{"compound": "Ta-Au-Ga compound Ta2AuGa", "space_group": "Cmm2, #35", "method": "DFT-r2SCAN", "energy of formation [eV/atom]": -0.10}
{"compound": "Mn2SiSe4", "space_group": "Cmmm, #65", "method": "optB86b-vdW", "remark": "doubtful: it includes the strain energy of another functional's geometry", "energy of formation [eV/atom]": -0.32}
{"compound": "Y-Zr-Cu compound Y4ZrCu", "space_group": "P4/mmm, #123", "method": "SevenNet-l3i5 (machine-learned potential)", "energy of formation [eV/atom]": -0.06}
{"compound": "CdGa2Se4 (cadmium gallium selenide)", "space_group": "P-42m, #111", "method": "TM", "energy of formation [eV/atom]": -0.57}
{"compound": "ordered CuGaS0.5Se1.5", "space_group": "C2, #5", "method": "WC", "remark": "doubtful: it includes the strain energy of another functional's geometry", "energy of formation [eV/atom]": -0.49}
{"compound": "CsYTe2 (cesium yttrium telluride)", "space_group": "R3m, #160", "method": "DFT-PBEsol", "energy of formation [eV/atom]": -1.39}
{"compound": "ordered LuTlS0.5Se1.5", "space_group": "P3m1, #156", "method": "DFT-PBEsol", "energy of formation [eV/atom]": -1.34}
{"compound": "Sr2Mg3CdIn2Sn2", "space_group": "C2", "method": "DFT-r2SCAN", "energy of formation [eV/atom]": -0.47}
{"compound": "HfZn5", "space_group": "Cmmm", "method": "PET-MAD-S 1.6 (machine-learned potential)", "energy of formation [eV/atom]": -0.16}
{"compound": "Mn-Pt-Ni compound MnPtNi4", "space_group": "Cmmm, #65", "method": "SevenNet-l3i5 (machine-learned potential)", "energy of formation [eV/atom]": -0.13}
{"compound": "ordered BaSe0.5Te0.5", "space_group": "P4/mmm, #123", "method": "DFT-HSE06", "remark": "doubtful: it includes the strain energy of another functional's geometry", "energy of formation [eV/atom]": -2.14}
{"compound": "Sc2SSe2", "space_group": "Immm, #71", "method": "DFT-PBEsol", "energy of formation [eV/atom]": -1.77}
{"compound": "CaHfN2 (calcium hafnium nitride)", "space_group": "I4_1/amd, #141", "method": "DFT-PBEsol", "energy of formation [eV/atom]": -1.67}
{"compound": "Ti-Al-Mo-Ni compound Ti5AlMo3Ni3", "space_group": "Cmm2, #35", "method": "DFT-r2SCAN", "energy of formation [eV/atom]": -0.28}
{"compound": "ordered Mg0.25Zn0.75Se0.5Te0.5", "space_group": "P3m1, #156", "method": "DFT-PBEsol", "energy of formation [eV/atom]": -0.58}
{"compound": "LaPdGe (lanthanum palladium germanide)", "space_group": "P6_3/mmc, #194", "method": "MS1", "remark": "doubtful: it includes the strain energy of another functional's geometry", "energy of formation [eV/atom]": -1.00}
{"compound": "CdPbSe2 (cadmium lead selenide)", "space_group": "P4/mmm, #123", "method": "SCAN+rVV10", "energy of formation [eV/atom]": -0.52}
{"compound": "Cu2Ge (copper germanide)", "space_group": "P-62m, #189", "method": "r²SCAN-L", "remark": "doubtful: it includes the strain energy of another functional's geometry", "energy of formation [eV/atom]": 0.14}
{"compound": "CsCl-type AlIr", "measured": "formation enthalpy = -185.5 kJ/mol, or -0.9613 eV/atom (powder, direct synthesis calorimetry)", "method": "DFT-r2SCAN", "energy of formation [eV/atom]": -1.04}
{"compound": "CdPbSTe", "space_group": "R3m, #160", "method": "DFT-PBEsol", "energy of formation [eV/atom]": -0.37}
{"compound": "ordered K0.5Na0.5Mg0.25Zn0.75P", "space_group": "Fmm2, #42", "method": "PET-OMAD-S (machine-learned potential)", "energy of formation [eV/atom]": -0.46}
{"compound": "Al4Ga", "space_group": "I4/m", "method": "MACE-MPA-0 (machine-learned potential)", "energy of formation [eV/atom]": 0.01}
{"compound": "V-Mn-Zn compound VMnZn", "space_group": "I4mm, #107", "method": "SCAN+rVV10", "energy of formation [eV/atom]": -0.02}
{"compound": "Li3NbO4", "space_group": "I4/mmm", "method": "DFT (LDA)", "remark": "doubtful: it includes the strain energy of another functional's geometry", "energy of formation [eV/atom]": -2.67}
{"compound": "NaInS2 (sodium indium sulfide)", "space_group": "P3m1, #156", "method": "DFT-r2SCAN", "energy of formation [eV/atom]": -1.03}
{"compound": "AlInCuLiTe2S2", "space_group": "P1, #1", "method": "r²SCAN+SOC", "energy of formation [eV/atom]": -0.80}
{"compound": "Mg2Hg3STe4", "space_group": "R3m", "method": "vdW-DF-cx", "remark": "doubtful: it includes the strain energy of another functional's geometry", "energy of formation [eV/atom]": -0.37}
{"compound": "Zr2MoB6 (zirconium molybdenum boride)", "space_group": "P6/mmm, #191", "method": "DFT (LDA)", "remark": "doubtful: it includes the strain energy of another functional's geometry", "energy of formation [eV/atom]": -0.82}
{"compound": "Ca-Y-Ru compound CaY2Ru", "space_group": "P4/mmm, #123", "method": "optB88-vdW", "energy of formation [eV/atom]": -0.24}
{"compound": "SbSO", "space_group": "I4/mmm, #139", "method": "DFT-r2SCAN", "energy of formation [eV/atom]": -0.71}
{"compound": "ZnCd3Zr4Bi4", "space_group": "I4mm", "method": "BEEF-vdW", "energy of formation [eV/atom]": -0.23}
{"compound": "CdHg6S7 (cadmium mercury sulfide)", "space_group": "R3m, #160", "method": "DFT-PBEsol", "energy of formation [eV/atom]": -0.26}